First-principles data

[r2SCAN meta-GGA] Hf3CS3 (P2_1/m): E_form = -1.6 eV/atom
[HSE06 hybrid DFT] α-AgSO4 (C2/c): calculated band-gap energy = 1.9 eV
[r2SCAN meta-GGA] AuGa24B7N32 (P1): bulk modulus = 197 GPa
[an estimate of Ce³⁺'s light (PBEsol ΔSCF and a learned potential's force constants)] NaGdGeO4 (Pnma): predicted Stokes shift ΔS of the Ce³⁺ activator = 0.45 eV, est. emission FWHM per band (Ce³⁺ doublet, 300 K) = 298 meV
[HSE06 hybrid DFT] ordered Bi2Te2.5S0.5 (Cm): calculated band-gap energy = 0.9 eV
[DFT (PBEsol)] RhPd2 (I4/mmm): calculated band-gap energy = 0.0 eV
[HSE06 hybrid DFT] Y2CSe (R-3m): calculated band-gap energy = 0.4 eV
[r²SCAN+rVV10] Cu7Zn4Ge (Cmmm): calculated band-gap energy = 0.0 eV